Simulation summary

| formula | symmetry | functional | remark | mean atomic volume [Å^3/atom] | lab value |
|---|---|---|---|---|---|
| Ga₂InAs₃ | No. 119 | r2SCAN meta-GGA | - | 25 | - |
| SnO2 | P63mc | DFT-LDA | - | 12 | SnO2 (P42/mnm): volume 11.92 Å³/atom (diffraction) |
| TaNbAsP | Imm2 | DFT (PBEsol) | - | 16 | - |
| Nb₂TaC₃ | No. 139 | PET-OMat-S (machine-learned potential) | - | 11 | - |
| MgP₂TiS₆ | No. 5 | PBE+D3(BJ) | not the ground state | 20 | - |
| Pb₇La₃ | No. 65 | r2SCAN meta-GGA | - | 31 | - |
| rock-salt MgO | - | SCAN | - | 9 | volume 9.34 Å³/atom (diffraction) |
| Al₂Ga₂GeO₈ | No. 12 | SevenNet-l3i5 (machine-learned potential) | - | 11 | - |
| Ba2TiVS6 | P-3m1 | DFT (PBE) | - | 23 | - |
| CsCl-type AgLi | No. 221 | PBE+D3(BJ) | - | 15 | volume 15.90 Å³/atom (diffraction) |
| FeCrSeTe | No. 156 | MACE-MPA-0 (machine-learned potential) | - | 19 | - |
| CsRbPdCl6 | F-43m | DFT-LDA | - | 25 | - |
| Ta₂CSe | No. 187 | DFT (PBE) | - | 14 | - |
| TiSi | No. 65 | DFT-LDA | - | 14 | - |
| RuGe | No. 221 | DFT (PBEsol) | - | 14 | - |
| Ti₂FeO₄ | No. 227 | DFT (PBEsol) | - | 11 | - |
| InGaPAs | Cm | DFT (PBE) | - | 25 | - |
| NaAlSi | P4/nmm | MACE-MPA-0 (machine-learned potential) | - | 20 | volume 21.03 Å³/atom (diffraction) |
| SnPbCs₂Cl₆ | No. 123 | PET-OMAD-S (machine-learned potential) | - | 34 | - |
| Ga₃PBi₂ | No. 44 | PET-OMAD-S (machine-learned potential) | - | 27 | - |
| Cd₃Sc | No. 194 | r2SCAN meta-GGA | - | 21 | volume 21.05 Å³/atom (diffraction) |
| ordered Ta₀.₅Nb₀.₅Ru | No. 123 | PET-MAD-S 1.6 (machine-learned potential) | - | 16 | - |
| In₃SbPAs | No. 156 | DFT-LDA | - | 29 | - |
| matlockite-type SmOCl | - | SevenNet-0 (machine-learned potential) | - | 18 | volume 17.76 Å³/atom (diffraction) |